Computed values

r2SCAN+D3(BJ) run on ZnCdAl2Br8 (space group P1) finished: volume = 30.6 Å³/atom
HSE06 run on HfS (space group P63/mmc) finished: volume = 16.8 Å³/atom
r2SCAN+SOC run on triclinic potassium tribromide (space group P-1, #2) finished: volume = 38.3 Å³/atom
rVV10 run on trigonal MoCl6 (space group P-31m, #162), under 1.5 GPa pressure finished: volume = 23.0 Å³/atom
PET-OMAD-S (machine-learned potential) run on orthorhombic Ti2NbIr (space group Ama2, #40) finished: volume = 15.7 Å³/atom
r2SCAN run on orthorhombic WNb2C3 (space group Amm2, #38) finished: volume = 11.2 Å³/atom
vdW-DF3-opt1 run on NbNiCuAl (space group P63mc) finished: volume = 13.7 Å³/atom
vdW-DF3-opt1 run on tetragonal ZnAlBO4 (space group I-4, #82), under 8 GPa pressure finished: volume = 9.7 Å³/atom
LDA run on trigonal BaRuFeO6 (space group P312, #149) (remark: doubtful) finished: volume = 13.3 Å³/atom
PBEsol run on hexagonal BaCd5 (space group P6/mmm, #191) finished: volume = 25.3 Å³/atom
optB88-vdW run on tetragonal BaSn3Pd (space group I4mm, #107) finished: volume = 28.3 Å³/atom
HSE06 run on tetragonal ordered Mg0.5Hg0.5Se (space group I-42d, #122), +2% [001] uniaxial strain finished: volume = 27.9 Å³/atom
PBEsol run on rhombohedral ordered Ga0.4Al0.6P0.2As0.8 (space group R3m, #160) finished: volume = 22.3 Å³/atom
r2SCAN+rVV10 run on SnGe7Pb4 (space group P3m1) finished: volume = 29.2 Å³/atom
PBEsol run on La5ScIn2N2 (space group I4/mmm) finished: volume = 24.5 Å³/atom
PBEsol run on hexagonal Fe3GaSi2 (space group P6/mmm, #191), +0.8% equibiaxial strain in (0001) finished: volume = 13.2 Å³/atom
r2SCAN run on tetragonal Fe3RuCu2Al6 (space group I4mm, #107) finished: volume = 12.7 Å³/atom
r2SCAN run on rhombohedral Ga4NP2Sb (space group R3m, #160) finished: volume = 19.9 Å³/atom
r2SCAN run on orthorhombic Ba2ZnO3 (space group Immm, #71) finished: volume = 17.0 Å³/atom; vs experimental value: Ba2ZnO3 (C2/c): volume 17.36 Å³/atom (diffraction)
r2SCAN run on monoclinic ordered In0.2Sc0.2Ga0.2Al0.4N (space group Cm, #8) finished: volume = 12.3 Å³/atom
MACE-MPA-0 (machine-learned potential) run on Ti2Ni2GeSi (space group P4mm) finished: volume = 13.8 Å³/atom
PBEsol run on CrCo2In Heusler alloy finished: volume = 12.7 Å³/atom
LDA run on rhombohedral ordered Cd0.6Zn0.4S (space group R3m, #160) finished: volume = 22.0 Å³/atom
HSE06 run on WAlO4 (space group Cmmm), +2.4% biaxial strain in the (010) plane finished: volume = 10.2 Å³/atom; vs experimental value: unstrained WAlO4 (C2/m): volume 9.78 Å³/atom (diffraction)